Q: What does r2SCAN + spin-orbit coupling give for orthorhombic perovskite barium metatitanate?
A: The r2SCAN gap with SOC is 2.66 eV.
As measured, BaTiO3 (P4mm) has a band gap of 3.1 eV (undoped, approximate).

Task: estimate the r2SCAN + spin-orbit coupling result for In2TiO3 (Pnma).
Answer: r2SCAN gap with SOC 1.31 eV

Q: What does r2SCAN + spin-orbit coupling give for ThLi2GeSe4 (P2/m, #10)?
A: The r2SCAN gap with SOC is 1.32 eV.

Task: estimate the r2SCAN + spin-orbit coupling result for ordered Sr0.75Ca0.25F2 (I4/mmm, #139).
Answer: r2SCAN gap with SOC 7.62 eV

Task: estimate the r2SCAN + spin-orbit coupling result for C13H19ClGeN2 (P-1, #2).
Answer: r2SCAN gap with SOC 2.29 eV

Task: estimate the r2SCAN + spin-orbit coupling result for SnInF4 (P-1, #2).
Answer: r2SCAN gap with SOC 2.30 eV

Q: What does r2SCAN + spin-orbit coupling give for YAgRb2Cl6 (P21/c, #14)?
A: The r2SCAN gap with SOC is 4.16 eV.

Task: estimate the r2SCAN + spin-orbit coupling result for BaZrS3 (barium zirconium trisulfide) (P63/mmc, #194).
Answer: r2SCAN gap with SOC 0.20 eV
Measurements on BaZrS3 (Pnma) find a band gap of 1.94 eV (powder).